Relaxed structures from a DFT study of Se on F's site in CaF2 (Fm-3m)

They can include metastable forms and reference structures, such as a clean host or a free molecule. Learned potentials proposed many of the starting structures, and made any amorphous part.

A periodic cell (Ca39F77Se, charge +2, atomic moments summing to 0.8 μB), relaxed in r2SCAN:
117
Lattice="-8.1575 5.4383 8.1575 -8.1575 -8.1575 5.4383 8.1575 5.4383 8.1575" pbc="T T T"
F -1.456 -1.426 1.363
Ca -2.712 0.029 2.721
F -3.912 -3.786 3.897
F 1.367 1.339 3.853
F -4.07 -1.27 4.058
F -1.318 -1.301 4.052
F -4.065 1.39 4.071
F -1.349 1.406 4.068
Ca -5.295 -4.699 5.248
Ca -2.597 -2.597 5.433
Ca -5.431 0.024 5.425
Ca 0 0.023 5.44
Ca -2.721 2.727 5.431
Ca 2.721 2.734 5.401
F 1.366 1.369 6.704
F -9.299 -6.816 6.778
F -6.794 -4.095 6.765
F -3.972 -4.005 6.812
F -6.787 -1.38 6.774
F -4.068 -1.343 6.772
F -1.321 -1.31 6.805
F -6.784 1.369 6.798
F -4.09 1.409 6.8
F -1.364 1.376 6.777
F -6.862 4.064 6.817
F -4.055 4.146 6.787
F -1.343 4.083 6.78
F 1.358 4.088 6.753
F 4.043 4.079 6.754
Ca -8.133 0.018 8.148
Ca -2.733 0.028 8.138
Ca 0.012 2.725 8.109
Ca 7.873 5.222 8.087
Ca -2.626 5.378 8.138
Ca -8.216 -5.338 8.205
Ca -5.434 -2.657 8.188
Ca -5.436 2.741 8.163
F 1.346 1.375 9.444
F -6.8 -4.054 9.491
F -4.087 -4.081 9.476
F -9.526 -4.038 9.528
F -9.498 -1.333 9.503
F -6.787 -1.321 9.51
F -4.085 -1.336 9.502
F -1.375 -1.345 9.494
F -9.5 1.377 9.494
F -6.791 1.432 9.522
F -4.081 1.373 9.512
F -1.369 1.376 9.49
F -1.357 4.07 9.501
F 1.333 4.123 9.454
F 4.074 4.126 9.454
F -4.091 4.055 9.594
F -6.898 4.208 9.63
Ca 2.715 2.848 10.731
Ca -2.762 -2.709 10.832
Ca -0.068 0.038 10.8
Ca -10.817 0.057 10.815
Ca -8.148 -2.682 10.869
Ca -5.436 0.026 10.883
Ca -8.168 2.701 10.909
Ca -2.697 2.687 10.884
Ca 0.001 5.445 10.863
Ca -5.367 5.214 11.178
F 1.317 1.446 12.082
F -9.556 -1.359 12.227
F -4.071 -1.351 12.217
F -1.367 -1.402 12.205
F -6.815 -1.34 12.225
F -1.345 1.342 12.231
F -1.356 4.089 12.218
F 1.372 4.085 12.212
F -4.06 6.763 12.245
F -1.357 6.795 12.23
F 1.36 6.793 12.223
F -12.279 -1.038 12.289
F -4.063 1.339 12.251
F -9.483 1.368 12.255
F -6.781 1.355 12.254
F -6.795 4.01 12.361
F -4.011 3.976 12.362
Ca -5.441 -2.687 13.548
Ca -8.154 0.007 13.604
Ca -2.699 -0.002 13.585
Ca -0.049 2.772 13.574
Ca -2.687 5.433 13.635
Ca 0.002 8.116 13.571
Ca -5.428 2.648 13.686
Se -13.835 -1.85 13.886
F -6.798 -1.355 14.944
F -4.012 -1.354 14.938
F -1.356 1.371 14.95
F -4.104 6.782 14.921
F -1.465 9.428 14.877
F -9.582 -1.35 14.95
F -6.797 1.343 14.993
F -4.046 1.335 14.975
F -9.49 1.389 14.965
F -6.791 4.081 15.014
F -4.075 4.075 15.007
F -1.346 4.08 14.957
F -1.354 6.781 14.959
F -12.284 -1.524 15.08
Ca -5.426 -0.024 16.306
Ca -8.149 2.73 16.332
Ca -2.716 2.738 16.325
Ca -5.444 5.435 16.313
Ca -2.786 8.112 16.276
Ca -10.813 0.041 16.367
F -4.104 6.797 17.63
F -9.503 1.375 17.679
F -6.787 1.351 17.684
F -4.077 1.361 17.667
F -4.067 4.073 17.732
F -6.795 4.085 17.776
Ca -5.418 2.659 18.962
F -6.898 3.953 20.505

A periodic cell (Ca20F39Se, charge +2, atomic moments summing to 0.8 μB), relaxed in r2SCAN:
60
Lattice="-2.7192 5.4383 8.1575 8.1575 5.4383 2.7192 -8.1575 5.4383 -2.7192" pbc="T T T"
F -4.085 4.072 -1.32
F -4.298 6.805 -1.334
Ca -2.704 2.756 -0.018
Ca 0.011 5.454 0.011
Ca -2.776 8.132 -0.047
Ca -5.165 5.386 0.211
F -1.349 9.607 1.063
F -6.675 6.936 1.228
F -3.944 4.036 1.436
F 1.376 3.954 1.393
F -1.319 4.152 1.423
F -3.988 6.818 1.437
F 1.386 6.832 1.37
F -1.33 6.876 1.39
F -4.046 9.509 1.352
F 1.432 9.633 1.464
Se 0.243 11.192 1.901
Ca 2.779 5.471 2.711
Ca -5.388 8.204 2.746
Ca -2.786 10.839 2.746
Ca -2.668 5.5 2.795
Ca 0.017 8.098 2.786
Ca -0.023 3.061 2.954
F -9.438 9.389 4.038
F -1.374 9.508 4.018
F -4.058 6.828 4.112
F 1.418 6.837 4.093
F 4.176 6.792 4.054
F -6.776 9.527 4.124
F -4.081 9.538 4.113
F 1.442 9.544 4.076
F -4.076 12.196 4.068
F -1.315 12.304 4.077
F -1.392 4.206 4.231
F 1.433 4.214 4.167
F -1.311 6.834 4.176
F 6.876 6.962 4.269
Ca 2.779 8.149 5.45
Ca -2.718 8.224 5.44
Ca 0 10.886 5.382
Ca -2.743 13.487 5.389
Ca 0.095 5.515 5.514
Ca -5.456 10.872 5.468
F 1.359 9.534 6.721
F 1.354 12.251 6.688
F -4.149 6.826 6.753
F 1.407 6.844 6.842
F -4.068 9.52 6.834
F -1.344 9.538 6.773
F 4.104 9.531 6.755
F -4.134 12.193 6.822
F -1.366 12.201 6.792
F -1.343 6.804 6.888
Ca 2.648 10.889 8.041
Ca 0.059 8.258 8.08
Ca 0.063 13.534 8.115
F 3.916 9.354 9.267
F 1.341 9.552 9.485
F 1.386 12.246 9.48
Ca 5.316 10.693 10.186

A periodic cell (Ca39F77Se, charge +2, atomic moments summing to 0.8 μB), relaxed in r2SCAN:
117
Lattice="-8.1575 5.4383 8.1575 -8.1575 -8.1575 5.4383 8.1575 5.4383 8.1575" pbc="T T T"
F -1.334 -1.288 1.06
Se 0.247 0.295 1.878
Ca -2.806 -0.015 2.787
F 1.469 1.487 3.95
F -4.067 -4.057 4.048
F -1.378 -1.365 4.028
F -4.091 -1.371 4.085
F -4.069 1.355 4.096
F -1.337 1.446 4.112
Ca -5.374 -5.378 5.347
Ca -2.717 -2.717 5.442
Ca -5.445 -0.038 5.441
Ca 0 0.016 5.431
Ca -2.734 2.739 5.482
Ca 2.735 2.759 5.467
F 1.357 1.373 6.735
F -6.751 3.94 6.728
F -6.804 -4.289 6.822
F -4.087 -4.077 6.765
F -6.803 -1.441 6.8
F -4.071 -1.368 6.792
F -1.346 -1.349 6.764
F -6.781 1.301 6.792
F -4.069 1.343 6.791
F -1.355 1.366 6.794
F -4.088 4.088 6.827
F -1.369 4.104 6.831
F 1.353 4.108 6.811
F 4.053 4.106 6.801
F -9.452 -6.664 6.973
Ca -5.437 -2.705 8.143
Ca -2.702 -0.006 8.14
Ca -5.368 2.654 8.131
Ca 0.002 2.737 8.137
Ca -8.147 0.01 8.171
Ca -2.732 5.439 8.167
Ca -8.224 -5.125 8.388
F -4.116 -4.092 9.471
F -1.365 -1.372 9.51
F -9.518 -1.297 9.531
F -6.798 -1.293 9.525
F -4.112 -1.344 9.481
F -4.057 1.349 9.511
F -9.517 1.43 9.534
F -1.347 1.355 9.505
F 1.356 1.364 9.485
F -6.793 1.468 9.526
F -1.364 4.07 9.518
F 1.376 4.077 9.508
F 4.118 4.079 9.525
F -9.58 -3.942 9.626
F -6.799 -3.945 9.596
F -4.069 4.059 9.568
F -6.694 4.19 9.658
Ca -2.833 -2.713 10.772
Ca -0.001 0.041 10.826
Ca -10.876 0.021 10.867
Ca -5.443 0.026 10.878
Ca -2.674 2.683 10.876
Ca 2.714 2.725 10.85
Ca 0.007 5.402 10.854
Ca -8.166 -2.62 10.957
Ca -8.171 2.653 10.953
Ca -5.146 5.381 11.1
F -12.236 -1.356 12.234
F -4.101 -1.34 12.222
F -1.461 -1.336 12.179
F -1.348 1.331 12.249
F 1.364 1.345 12.222
F -4.092 1.372 12.238
F -1.327 4.046 12.246
F 1.363 4.047 12.235
F -1.35 6.747 12.2
F 1.39 6.746 12.206
F -9.541 -1.325 12.27
F -6.794 -1.314 12.265
F -9.518 1.359 12.251
F -6.805 1.381 12.26
F -3.97 4.011 12.334
F -6.731 4.112 12.265
F -3.979 6.813 12.312
Ca 0.009 8.026 13.481
Ca -5.438 -2.701 13.602
Ca -8.164 0 13.634
Ca -2.777 0.062 13.566
Ca 0.003 2.696 13.59
Ca -5.44 2.704 13.65
Ca -2.65 5.412 13.654
F -1.512 9.349 14.682
F -9.526 1.365 14.938
F -4.088 6.788 14.949
F -12.441 -1.364 14.981
F -9.581 -1.367 14.963
F -6.795 -1.36 14.963
F -4.008 -1.355 14.958
F -6.793 1.352 14.976
F -4.079 1.364 14.969
F -1.381 1.379 15.001
F -6.81 4.088 14.959
F -4.082 4.09 14.981
F -1.332 4.057 14.979
F -1.333 6.764 14.97
Ca -10.877 0.014 16.298
Ca -5.435 -0.007 16.321
Ca -8.157 2.715 16.304
Ca -2.749 2.771 16.332
Ca -5.456 5.439 16.304
Ca -2.772 8.107 16.27
F -9.523 1.353 17.601
F -6.805 1.344 17.678
F -4.079 1.351 17.676
F -6.806 4.068 17.707
F -4.088 4.094 17.681
F -4.093 6.794 17.658
Ca -5.386 2.709 18.99
F -6.795 4.058 20.424
Ca -8.295 2.546 21.043

A periodic cell (Ca20F39Se, charge +1), relaxed in r2SCAN with forces of up to 0.33 eV/Å left:
60
Lattice="-2.7192 5.4383 8.1575 8.1575 5.4383 2.7192 -8.1575 5.4383 -2.7192" pbc="T T T"
F -4.112 4.008 -1.319
F -4.159 6.604 -1.093
Ca -2.69 2.696 -0.027
Ca -0.224 10.642 -0.012
Ca -2.802 8.121 0.054
Ca -5.449 5.184 0.208
F -6.824 6.78 1.141
F -1.366 4.086 1.336
F 1.353 4.093 1.273
F 1.314 6.753 1.334
F -4.141 9.517 1.337
F -3.99 4.021 1.406
F -4.142 6.741 1.443
F -1.416 6.778 1.385
F -1.488 9.436 1.387
F 1.214 9.391 1.444
Ca -0.032 2.811 2.692
Ca 2.7 5.463 2.711
Ca -5.48 8.187 2.687
Ca -2.751 10.879 2.707
Ca -2.713 5.447 2.764
Ca -0.065 8.08 2.766
F 4.131 6.785 4.031
F -1.398 9.55 4.035
F -1.403 12.316 4.005
F -1.344 4.119 4.086
F 1.326 4.085 4.053
F 1.369 6.764 4.062
F 6.937 6.76 4.062
F -4.094 6.853 4.066
F 1.282 9.421 4.125
F -9.593 9.508 4.062
F -4.132 9.545 4.051
F -6.817 9.573 4.057
F -4.086 12.22 4.071
F -1.391 6.817 4.2
Ca -0.048 11.014 5.292
Ca -2.807 8.222 5.399
Ca 2.806 8.154 5.394
Ca -5.499 10.888 5.402
Ca -2.759 13.594 5.416
Ca 0.009 5.459 5.469
Se -8.548 11.889 5.855
F -1.444 9.647 6.63
F 1.544 9.837 6.564
F 1.417 7.061 6.692
F 1.282 12.352 6.717
F -4.11 6.786 6.796
F -4.133 9.537 6.77
F 4.11 9.536 6.809
F -4.197 12.248 6.789
F -1.419 12.255 6.768
F -1.601 6.733 6.92
Ca 0.152 8.854 7.872
Ca -2.808 10.929 8.124
Ca 2.767 10.981 8.118
Ca -0.06 13.623 8.157
F 3.97 9.447 9.474
F 1.412 9.562 9.511
F 1.324 12.223 9.463

A periodic cell (Ca39F77Se, charge +1), relaxed in r2SCAN with forces of up to 0.15 eV/Å left:
117
Lattice="-8.1575 5.4383 8.1575 -8.1575 -8.1575 5.4383 8.1575 5.4383 8.1575" pbc="T T T"
F -1.456 -1.431 1.39
Ca -2.707 0.03 2.727
F -3.86 -3.758 3.852
F 1.359 1.308 3.924
F -4.074 -1.256 4.065
F -1.319 -1.315 4.065
F -4.061 1.402 4.079
F -1.34 1.396 4.073
Ca -5.231 -4.743 5.164
Ca -2.59 -2.608 5.44
Ca -5.425 0.029 5.43
Ca -2.717 2.735 5.439
Ca 2.717 2.706 5.41
Ca 0.005 0.015 5.451
F -6.752 -4.052 6.724
F 1.36 1.363 6.734
F -9.354 -6.833 6.793
F -3.954 -4.02 6.786
F -6.775 -1.366 6.769
F -4.056 -1.349 6.776
F -1.314 -1.319 6.825
F -6.786 1.363 6.799
F -4.085 1.392 6.807
F -1.364 1.375 6.785
F -6.845 4.055 6.811
F -4.071 4.114 6.804
F -1.371 4.099 6.787
F 1.357 4.073 6.761
F 4.044 4.064 6.761
Ca -8.122 -0.007 8.138
Ca -2.729 0.022 8.148
Ca -0.012 2.735 8.122
Ca -8.16 -5.383 8.161
Ca -5.424 -2.688 8.165
Ca -5.451 2.734 8.184
F 1.344 1.382 9.449
F -9.5 -4.07 9.507
F -6.786 -4.09 9.479
F -4.083 -4.096 9.482
F -9.481 -1.359 9.49
F -6.775 -1.379 9.504
F -4.073 -1.365 9.501
F -1.37 -1.354 9.512
F -6.786 1.317 9.531
F -4.076 1.347 9.522
F -9.484 1.369 9.47
F -1.364 1.369 9.501
F -1.38 4.095 9.491
F 1.327 4.124 9.458
F 4.074 4.128 9.46
F -6.895 3.962 9.633
F -4.086 4.02 9.585
Ca 2.719 2.849 10.732
Ca -10.791 0.043 10.784
Ca -0.063 0.02 10.839
Ca -8.146 -2.711 10.87
Ca -2.753 -2.728 10.854
Ca -5.428 -0.008 10.883
Ca -8.17 2.648 10.923
Ca -2.699 2.69 10.88
Ca -0.014 5.447 10.858
Ca -5.412 5.185 11.125
F -12.146 -1.082 12.119
F 1.333 1.466 12.069
F -9.496 -1.365 12.225
F -6.8 -1.362 12.23
F -4.08 -1.371 12.226
F -1.414 -1.421 12.228
F -1.343 1.339 12.239
F -1.351 4.08 12.217
F 1.373 4.104 12.205
F -1.356 6.792 12.233
F 1.359 6.804 12.226
F -9.474 1.342 12.277
F -6.768 1.325 12.267
F -4.06 1.324 12.255
F -4.026 3.965 12.339
F -4.075 6.741 12.314
F 1.14 -1.433 12.378
F -6.812 3.984 12.376
Ca -10.886 -2.71 13.567
Ca -5.441 -2.692 13.56
Ca -8.15 -0.012 13.613
Ca -2.695 -0.019 13.591
Ca -0.023 2.759 13.569
Ca -2.697 5.418 13.628
Ca 0.012 8.129 13.583
Ca -5.423 2.643 13.682
Se -13.945 -1.709 14.047
F -9.582 -1.34 14.949
F -1.332 1.351 14.944
F -1.34 4.063 14.949
F -1.438 9.432 14.905
F -6.795 -1.353 14.959
F -4.031 -1.353 14.953
F -6.791 1.342 15.005
F -4.041 1.327 14.983
F -9.471 1.391 14.984
F -6.785 4.07 15.027
F -4.071 4.063 14.98
F -4.094 6.776 14.952
F -1.353 6.768 14.95
F -12.276 -1.531 15.236
Ca -5.422 -0.001 16.334
Ca -2.709 2.719 16.32
Ca -5.44 5.43 16.32
Ca -2.764 8.12 16.28
Ca -0.206 10.648 16.3
Ca -10.834 0.018 16.373
Ca -8.131 2.726 16.36
F -4.098 6.807 17.62
F -9.502 1.363 17.69
F -6.768 1.378 17.711
F -4.072 1.385 17.699
F -4.061 4.078 17.652
F -6.785 4.102 17.792
Ca -5.396 2.74 19.065

A periodic cell (Ca20F39Se, charge +4, atomic moments summing to 0.8 μB), relaxed in r2SCAN with forces of up to 0.37 eV/Å left:
60
Lattice="-2.7192 5.4383 8.1575 8.1575 5.4383 2.7192 -8.1575 5.4383 -2.7192" pbc="T T T"
F -4.317 6.882 -1.296
Ca -2.654 2.697 0.037
Ca -0.076 5.478 0.024
Ca -2.752 8.145 0.032
Ca -5.359 5.444 0.391
F -6.856 6.843 1.174
F -3.996 4.043 1.339
F -4.075 9.546 1.311
F 1.282 10.286 1.314
F -1.376 4.102 1.397
F 1.319 4.059 1.374
F -4.028 6.827 1.42
F -1.372 6.79 1.428
F 1.358 6.952 1.361
F -1.353 9.441 1.369
Ca 7.673 5.325 2.566
Ca 2.748 5.514 2.721
Ca -5.417 8.196 2.657
Ca -2.727 10.869 2.682
Ca -0.114 2.805 2.774
Ca -2.697 5.455 2.784
Ca -0.084 8.09 2.808
F 1.379 4.078 4.018
F -4.083 6.844 4.032
F 4.147 6.808 4.039
F -4.075 9.524 4.021
F -1.406 9.507 4.043
F 1.338 9.476 3.986
F -4.201 12.221 4.015
F -1.457 12.255 4.026
F 6.95 6.803 4.053
F -6.794 9.52 4.07
F -1.408 4.06 4.184
F 1.379 6.786 4.153
F -1.36 6.777 4.28
F -9.556 9.634 4.258
Ca 0.06 5.336 5.272
Ca -0.083 10.897 5.299
Ca -2.787 8.213 5.388
Ca 2.769 8.176 5.36
Ca -5.258 10.817 5.386
Ca -2.833 13.54 5.376
Se -8.329 11.099 5.567
F 1.376 9.549 6.639
F 1.34 12.203 6.619
F -4.107 6.825 6.696
F 4.061 9.518 6.728
F -1.433 9.553 6.746
F -7.13 9.789 6.657
F -1.445 12.243 6.738
F -4.164 9.5 6.81
F -4.198 12.209 6.805
F 1.094 6.731 7.04
F -1.425 6.766 7.287
Ca 2.728 10.928 8.014
Ca 0.026 13.385 7.997
Ca 0.054 8.627 8.116
F 3.942 9.414 9.379
F 1.398 12.362 9.449
F 1.399 9.662 9.5

A periodic cell (Ca20F39Se, atomic moments summing to 0.7 μB), relaxed in r2SCAN with forces of up to 0.11 eV/Å left:
60
Lattice="-2.7192 5.4383 8.1575 8.1575 5.4383 2.7192 -8.1575 5.4383 -2.7192" pbc="T T T"
Se -6.802 6.79 -1.355
F -4.108 6.76 -1.353
F -4.032 4.03 -1.304
Ca -2.642 2.668 0.007
Ca -0.007 5.453 0.006
Ca -2.797 8.106 -0.009
Ca -5.318 5.217 0.171
F -1.39 6.79 1.33
F -4.099 9.485 1.348
F -1.409 9.466 1.308
F -3.979 3.97 1.439
F -1.358 4.092 1.406
F 1.359 4.253 1.36
F -4.096 6.74 1.391
F 1.358 6.794 1.359
F 4.108 6.791 1.388
F 1.357 9.34 1.36
F -6.821 6.863 1.557
Ca -2.716 5.464 2.748
Ca 2.724 5.455 2.712
Ca -0.003 8.14 2.7
Ca -2.707 10.857 2.7
Ca -5.45 8.18 2.752
Ca -0.086 2.933 2.918
F -1.356 6.825 4.007
F -1.345 9.547 4.043
F 1.36 4.156 4.142
F -4.08 6.816 4.078
F 1.376 6.813 4.088
F 4.107 6.763 4.082
F 6.822 6.758 4.07
F -9.529 9.481 4.053
F -6.813 9.547 4.116
F -4.079 9.529 4.079
F 1.369 9.479 4.104
F -4.078 12.205 4.078
F -1.396 12.29 4.063
F -1.428 4.176 4.181
Ca 2.758 8.116 5.444
Ca -2.708 8.178 5.407
Ca -0.011 10.937 5.4
Ca -2.759 13.555 5.432
Ca 0.01 5.498 5.478
Ca -5.451 10.857 5.458
F -1.329 6.87 6.599
F -1.359 9.597 6.735
F 1.43 9.616 6.693
F -4.06 6.738 6.766
F 1.4 6.852 6.814
F -4.059 9.484 6.808
F 4.079 9.515 6.797
F -4.108 12.202 6.794
F -1.376 12.253 6.788
F 1.353 12.265 6.87
Ca 0.088 8.374 7.956
Ca -2.847 16.087 7.987
Ca 2.715 10.903 8.128
Ca 0 13.582 8.178
F 3.975 9.406 9.435
F 1.356 9.533 9.472

A periodic cell (Ca20F39Se, charge +5), relaxed in HSE06 with forces of up to 0.19 eV/Å left:
60
Lattice="-2.7192 5.4383 8.1575 8.1575 5.4383 2.7192 -8.1575 5.4383 -2.7192" pbc="T T T"
F -5.043 6.777 -1.34
Ca -2.571 2.711 -0.094
Se -5.584 7.999 -0.102
Ca -5.352 4.827 0.05
Ca -2.485 8.325 0.151
F -6.809 6.751 0.339
F -4.431 6.831 1.116
F -1.287 4.199 1.326
F -4.147 9.49 1.329
F 1.355 9.454 1.346
F 1.361 3.057 1.379
F -3.909 4.028 1.42
F 1.328 6.603 1.4
F -1.464 6.867 1.436
F -1.294 9.58 1.444
F 3.756 3.807 1.45
Ca -0.557 2.803 2.781
Ca -2.666 5.468 2.808
Ca 2.864 5.763 2.794
Ca -0.02 8.11 2.817
Ca -2.64 10.885 2.781
Ca -5.344 8.296 2.992
F 1.413 3.703 3.797
F 6.944 6.797 4.024
F -4.028 6.858 3.986
F -6.804 9.574 4.004
F 4.243 6.851 4.086
F -9.566 9.523 4.099
F -1.322 9.513 4.145
F -3.989 9.563 4.098
F -3.988 12.236 4.107
F -1.385 4.169 4.192
F 1.429 6.713 4.176
F -1.325 6.816 4.185
F 1.367 9.47 4.174
F -1.319 12.227 4.16
Ca -5.344 10.833 5.366
Ca -0.061 5.489 5.544
Ca 2.859 8.14 5.523
Ca -2.683 8.186 5.468
Ca -0.101 10.863 5.503
Ca -2.798 13.634 5.497
F 1.336 12.303 6.548
F -4.032 6.806 6.719
F -6.718 9.478 6.706
F -4.045 9.56 6.764
F 1.462 9.647 6.77
F 4.129 9.556 6.819
F -4.383 12.303 6.839
F -1.48 12.276 6.816
F 1.468 6.801 6.866
F -1.394 9.615 6.906
F -1.346 6.804 6.957
Ca 0.111 8.266 7.66
Ca 2.808 10.981 8.039
Ca -2.874 11.017 8.081
Ca -0.041 13.562 8.053
F 1.392 12.204 9.412
F 3.942 9.58 9.524
Ca 5.382 10.817 10.797

A periodic cell (Ca20F39Se, charge +4, net moment 1 μB), relaxed in HSE06:
60
Lattice="-2.7192 5.4383 8.1575 8.1575 5.4383 2.7192 -8.1575 5.4383 -2.7192" pbc="T T T"
F -4.915 6.706 -1.309
Ca -2.62 2.66 -0.081
Se -5.587 7.993 -0.122
Ca -0.077 5.502 -0.026
Ca -5.322 4.864 0.099
Ca -2.502 8.21 0.184
F -6.787 6.688 0.479
F -6.67 9.13 1.153
F 1.268 4.011 1.289
F -1.449 4.182 1.295
F -4.199 6.671 1.272
F 1.362 9.584 1.347
F 1.359 6.842 1.388
F -4.094 9.501 1.364
F -1.311 9.552 1.423
F 3.858 3.72 1.532
F -3.973 3.904 1.458
F -1.364 6.821 1.468
Ca -0.423 2.891 2.686
Ca 2.757 5.698 2.727
Ca -2.654 10.904 2.747
Ca -2.714 5.46 2.78
Ca -0.012 8.143 2.81
Ca -5.308 8.257 2.95
F -4.033 6.838 4.05
F 4.182 6.775 4.047
F 6.975 6.812 4.019
F -6.79 9.572 3.995
F -1.35 4.184 4.149
F -9.572 9.511 4.079
F -1.339 9.549 4.081
F -4.004 9.561 4.107
F -4.022 12.214 4.107
F -1.306 12.305 4.089
F 1.392 6.673 4.184
F -1.337 6.84 4.203
F 1.363 9.441 4.194
Ca -5.371 10.824 5.395
Ca -0.083 10.894 5.431
Ca 2.797 8.095 5.537
Ca -2.708 8.188 5.458
Ca -2.777 13.602 5.474
Ca -0.078 5.508 5.572
F 1.349 12.295 6.547
F -4.054 6.77 6.734
F -6.728 9.43 6.725
F -1.402 9.609 6.734
F -4.057 9.522 6.785
F 4.111 9.527 6.825
F 1.404 9.632 6.815
F -1.447 12.251 6.802
F 1.389 6.842 6.928
F -4.318 12.244 6.853
F -1.388 6.813 7.014
Ca -0.014 8.332 7.787
Ca 2.799 10.941 8.054
Ca -0.035 13.58 8.062
Ca -2.799 16.218 8.083
F 1.367 12.133 9.391
F 3.936 9.514 9.532

A periodic cell (Ca20F39Se, charge +3), relaxed in HSE06 with forces of up to 0.18 eV/Å left:
60
Lattice="-2.7192 5.4383 8.1575 8.1575 5.4383 2.7192 -8.1575 5.4383 -2.7192" pbc="T T T"
F -4.179 6.721 -1.145
Ca -2.62 2.657 -0.034
Ca -0.073 5.507 0.008
Ca -5.287 5.028 0.112
F -6.849 6.756 0.155
Ca -2.626 8.137 0.183
F -1.385 4.157 1.348
F -4.05 9.578 1.314
F -3.954 3.957 1.446
F -4.233 6.72 1.425
F 1.346 6.805 1.413
F -1.327 9.506 1.419
F 1.399 9.614 1.352
F -1.384 6.813 1.459
F 1.293 4.083 1.628
Se 2.548 2.59 1.954
Ca -2.66 10.878 2.747
Ca -0.404 2.887 2.841
Ca -2.762 5.494 2.792
Ca 2.721 5.622 2.847
Ca 0.006 8.16 2.793
Ca -5.383 8.262 2.768
F 4.182 6.8 4.086
F 6.964 6.815 4.071
F -4.095 6.855 4.084
F -9.586 9.462 4.11
F -6.798 9.512 4.133
F -4.042 9.534 4.056
F -1.351 9.523 4.12
F 1.366 9.529 4.131
F -4.017 12.211 4.118
F -1.34 12.272 4.147
F 1.239 3.929 4.163
F -1.516 4.157 4.188
F -1.33 6.819 4.175
F 1.384 6.8 4.171
Ca -2.762 8.151 5.423
Ca -5.365 10.79 5.429
Ca -0.094 10.904 5.436
Ca -0.031 5.348 5.48
Ca 2.859 8.118 5.476
Ca -2.822 13.591 5.526
F 1.329 12.283 6.546
F 1.443 9.629 6.663
F 1.481 6.712 6.788
F -4.074 6.758 6.766
F -6.724 9.398 6.804
F -4.044 9.501 6.802
F -1.414 9.58 6.8
F -1.422 12.225 6.837
F -1.4 6.715 6.893
F 4.058 9.525 6.851
F -4.201 12.23 6.868
Ca 0.08 8.182 7.433
Ca 2.744 10.944 8.064
Ca -0.018 13.563 8.127
Ca -2.813 16.202 8.107
F 1.095 9.262 9.309
F 1.342 12.098 9.463
F 3.878 9.503 9.567

A periodic cell (Ca20F39Se, charge +2, net moment 1 μB), relaxed in HSE06:
60
Lattice="-2.7192 5.4383 8.1575 8.1575 5.4383 2.7192 -8.1575 5.4383 -2.7192" pbc="T T T"
F -4.108 4.012 -1.308
F -4.188 6.592 -1.221
Ca -0.281 10.632 -0.065
Ca -2.682 2.681 -0.021
Ca -0.103 5.513 -0.007
Ca -2.798 8.127 0.058
Ca -5.406 5.168 0.26
F -6.846 6.758 1.043
F -1.391 4.094 1.333
F 1.309 4.111 1.317
F -4.14 9.515 1.341
F -4.015 3.982 1.443
F 4.108 4.14 1.388
F -4.137 6.732 1.383
F -1.408 6.796 1.404
F 1.331 6.83 1.367
F -1.483 9.443 1.36
F 1.225 9.592 1.447
Ca -0.096 2.827 2.714
Ca 2.713 5.497 2.747
Ca -5.465 8.185 2.663
Ca -2.746 10.871 2.702
Ca -2.725 5.443 2.757
Ca -0.044 8.123 2.762
F 1.321 4.058 4.037
F -4.091 6.847 4.042
F 7.007 6.761 4.04
F -4.098 9.513 4.042
F -6.796 9.624 4.043
F -1.38 9.556 4.02
F -1.438 12.309 4.012
F -1.382 4.102 4.083
F 1.382 6.755 4.144
F 4.147 6.785 4.051
F 1.313 9.415 4.137
F -9.604 9.499 4.069
F -4.146 12.191 4.077
F -1.368 6.81 4.182
Ca -0.056 11.022 5.274
Ca -0.005 5.376 5.367
Ca -2.775 8.213 5.364
Ca -5.386 10.789 5.424
Ca -2.791 13.572 5.423
Ca 2.766 8.145 5.457
Se -8.433 11.814 5.721
F -1.449 9.642 6.635
F 1.479 9.841 6.622
F 1.282 12.387 6.67
F -4.062 6.774 6.77
F -4.098 9.493 6.779
F 4.088 9.527 6.818
F -4.215 12.217 6.811
F -1.424 12.253 6.784
F -1.474 6.681 6.915
F 1.283 7.121 6.881
Ca 0.083 8.953 7.961
Ca 2.772 10.993 8.101
Ca -0.043 13.623 8.14
F 1.342 12.229 9.449
F 3.948 9.428 9.466

A periodic cell (Ca20F39Se, charge +1), relaxed in HSE06:
60
Lattice="-2.7192 5.4383 8.1575 8.1575 5.4383 2.7192 -8.1575 5.4383 -2.7192" pbc="T T T"
Se -6.802 6.787 -1.391
Ca -2.68 2.648 -0.034
Ca -5.204 5.16 0.038
Ca 0.019 5.462 0.008
Ca -2.763 8.085 0.04
Ca -0.243 10.588 -0.049
F -6.833 6.774 0.685
F -1.416 4.154 1.333
F -3.976 3.972 1.42
F 1.357 4.24 1.367
F 4.131 4.151 1.388
F -4.17 6.731 1.404
F 1.358 6.798 1.362
F 1.358 9.325 1.362
F -1.44 9.428 1.394
F -4.114 9.503 1.353
F -1.39 6.792 1.456
Ca 2.7 5.462 2.716
Ca -5.407 8.238 2.717
Ca -2.753 10.882 2.71
Ca -0.238 2.989 2.771
Ca -2.754 5.493 2.779
Ca 0.007 8.126 2.761
F 4.008 6.777 4.044
F 1.285 4.046 4.133
F 1.33 6.772 4.112
F 6.611 6.76 4.07
F -4.076 6.871 4.084
F -9.57 9.518 4.074
F -4.074 9.536 4.086
F 1.41 9.524 4.084
F -6.79 9.556 4.104
F -1.366 9.551 4.061
F -4.076 12.233 4.078
F -1.342 12.317 4.073
F -1.44 4.207 4.16
F -1.356 6.842 4.312
Ca -0.027 10.886 5.349
Ca 2.751 8.133 5.433
Ca -2.746 13.568 5.439
Ca 0.024 5.448 5.531
Ca -2.738 8.226 5.46
Ca -5.4 10.882 5.455
F 1.357 12.284 6.555
F 1.445 9.65 6.712
F -4.002 6.725 6.763
F 1.353 6.881 6.809
F -6.718 9.426 6.764
F -4.039 9.498 6.812
F -1.28 9.497 6.753
F 4.08 9.532 6.797
F -6.612 12.19 6.823
F -4.006 12.214 6.834
F -1.329 12.212 6.77
F -1.33 6.784 7.393
Ca 0.245 8.431 8.096
Ca 2.752 10.934 8.097
Ca -0.008 13.565 8.118
F 3.968 9.401 9.449
F 1.384 12.228 9.419
